## Na2CuVO4 in Pmn21, no. 31
DFT-HSE06 results
theoretical smallest direct band-gap energy Eg,dir: 3.13 eV

## ludwigite Cu2AlO2(BO3)
DFT-HSE06 results
theoretical smallest direct band-gap energy Eg,dir: 3.90 eV
density: 4.91 g/cm^3
formation energy with respect to competing phases: 30 meV atom⁻¹

## Rb2MgBr4 in I4/mmm, no. 139
DFT-HSE06 results
theoretical smallest direct band-gap energy Eg,dir: 5.29 eV

## Al2OTe2 in P-3m1, no. 164
DFT-HSE06 results
theoretical smallest direct band-gap energy Eg,dir: 3.70 eV
theoretical band gap including spin-orbit coupling: 3.07 eV

## Mg15OsBr6Cl26 in C2/m
DFT-HSE06 results
theoretical smallest direct band-gap energy Eg,dir: 3.75 eV
theoretical band gap including spin-orbit coupling: 3.46 eV

## MgMo2O7 in C2/c, no. 15
DFT-HSE06 results
theoretical smallest direct band-gap energy Eg,dir: 5.20 eV

## Sr6TiSi5O18 in C2
DFT-HSE06 results
theoretical smallest direct band-gap energy Eg,dir: 6.19 eV

## TlPbCl3 in Pnma
DFT-HSE06 results
theoretical smallest direct band-gap energy Eg,dir: 3.49 eV

## Cd3In3As2PSe3 in P3m1, no. 156
DFT-HSE06 results
theoretical smallest direct band-gap energy Eg,dir: 0.82 eV
theoretical band gap including spin-orbit coupling: 0.69 eV

## Ag2SiSe3 in Cmc21, no. 36
DFT-HSE06 results
theoretical smallest direct band-gap energy Eg,dir: 1.80 eV
theoretical band gap including spin-orbit coupling: 1.48 eV

## orthorhombic perovskite AgNbO3 in Pbcm, no. 57
DFT-r2SCAN results
theoretical smallest direct band-gap energy Eg,dir: 2.12 eV
measured: optical gap 2.8 eV (roughly, at an unstated temperature, by optical absorption, on a polycrystal)

## CrWO6 in P21/c, no. 14
DFT-HSE06 results
theoretical smallest direct band-gap energy Eg,dir: 3.70 eV
theoretical band gap including spin-orbit coupling: 3.64 eV
density: 3.84 g/cm^3
formation energy with respect to competing phases: 130 meV atom⁻¹